Simulation summary

compound & symmetry & case & method & remark & result & expt. \\
\hline
tetragonal CuBeP & P4/nmm & - & PET-OMat-S (machine-learned potential) & - & ΔHf -0.06 eV per atom & - \\
beta-MoSi2 & P6222 & +3.6% biaxial strain in the (0001) plane, other dimensions held & PET-OMAD-S (machine-learned potential) & - & lowest optical-branch frequency at the BZ center (negative for an imaginary mode) 174.9 cm^-1 & - \\
orthorhombic Ta₃Mo₂C₅ & Immm & - & GGA-PBE & - & ΔHf -0.35 eV per atom & - \\
tetragonal WTaGeSi₃ & P4mm & +2.25% [100]/[001] shear strain & PET-OMat-S (machine-learned potential) & - & E_strained − E_unstrained 3.676 meV/atom; τ 3.566 GPa & - \\
rhombohedral ordered Sn₀.₅Si₀.₅O₂ & R-3m & at 4 gigapascals & r2SCAN+rVV10 & doubtful & hole effective mass (harmonic mean over directions) 3.750 m0 & - \\
WPt2Se6 & - & sheet, on the lattice of WPt2S6 & RPBE & - & workfunction 4.30 eV & - \\
orthorhombic CuSn₄ & Ccce & - & GGA-PBE & - & volume 24.5 A^3/atom & - \\
rhombohedral PbRe₂O₆ & R-3m & uniaxial strain ε = -1.2% along [0001] & GGA-PBE & - & lattice parameter along the a axis 10.61 Å; length of lattice vector c 11.17 Å; calculated density 9.270 g/cm^3; mean nearest-neighbor separation 1.999 Å; d_min(Re–first shell) 1.894 Å; distance from Re to its farthest first-shell neighbor 2.073 Å & unstrained PbRe2O6 (rhombohedral phase I, R-3m): a = 10.37, c = 11.118 Å (300 K, hexagonal setting, powder XRD) \\
Ba2ZrVS6 & P-3m1 & on the lattice of Sr2ZrVS6 & GGA-PBE & - & mean nearest-neighbor separation 2.602 Å; average distance from the Ba site to its 9 nearest neighbors 3.344 Å & - \\
monoclinic Co₂GeS₂Se & P2₁ & - & mBJ & - & theoretical band gap 0.26 eV & - \\
hexagonal CaZrNi₆Si₄ & P6/mmm & - & GGA-PBE & - & calculated density 6.035 g/cm^3; mean nearest-neighbor separation 2.432 Å; lattice parameter along the a axis 5.100 Å; length of lattice vector c 7.278 Å; average distance from the Ni site to its 8 nearest neighbors 2.445 Å & - \\
orthorhombic ordered Zr₀.₅Ti₀.₅Si & Cmmm & - & LDA & doubtful: it includes the strain energy of another functional's geometry & ΔHf -0.58 eV per atom & - \\
monoclinic HfWZr₂Si₄ & Pm & using the HfWTi₂Si₄ cell parameters & GGA-PBE & - & DOS near EF (about ±0.2 eV) 0.474 states/eV per atom & - \\
tetragonal ordered Ba₀.₅Ca₀.₅Hf₀.₅Ti₀.₅O₃ & I-4 & at 10 gigapascals & HSE06 & - & theoretical band gap 4.59 eV & - \\
hexagonal MoIr & P-6m2 & - & GGA-PBEsol & - & volume 14.6 A^3/atom & MoIr (Pmma): volume 14.64 Å³/atom (diffraction) \\
orthorhombic zirconium pentatelluride & Cmcm & - & PBE+D3(BJ) & - & distance from Te to its farthest first-shell neighbor 3.503 Å & - \\
orthorhombic Ba₃HfZr₂O₉ & Cmmm & -1.5% biaxial strain parallel to (001) & GGA-PBEsol & - & E_strained − E_unstrained 8.358 meV/atom; average in-plane stress (tensile positive) -6.056 GPa & - \\
antifluorite dirubidium sulfide & - & at 3 gigapascals & GW (G0W0 from LDA) & - & theoretical band gap 3.78 eV & - \\
ZrNbGeSi & R3m & - & PET-OMat-S (machine-learned potential) & - & lowest optical-branch frequency at the BZ center (negative for an imaginary mode) 149.3 cm^-1 & - \\
tetragonal ordered Hf₀.₂₅Ti₀.₂₅Zr₀.₅O₂ & P-42m & uniaxial strain ε = +3% along [001] & GGA-PBE & doubtful & hole effective mass (harmonic mean over directions) 2.886 m0 & - \\
rhombohedral ordered GaP₀.₅As₀.₅ & R3m & using the In₂PAs cell parameters & HSEsol & - & theoretical band gap 0.00 eV & unstrained GaP0.5As0.5 (alloy, F-43m): band gap 2.0 eV (300 K) \\
B2 CoAl & Pm-3m & +1% biaxial strain in the (001) plane & r²SCAN & without LO-TO splitting & highest optical phonon frequency at Γ 342 cm^-1 & - \\
InVTe4 & P21/m & spins ferromagnetic & GGA-PBE & - & magnetic moment per atom 0.24 μB/atom & - \\
tetragonal PbBi & P4/mmm & -1% biaxial strain parallel to (110) & GGA-PBE & - & DOS near EF (about ±0.2 eV) 0.527 states/eV per atom; average Fermi velocity 10.90 10⁵ m/s; average in-plane stress (tensile positive) -0.324 GPa & - \\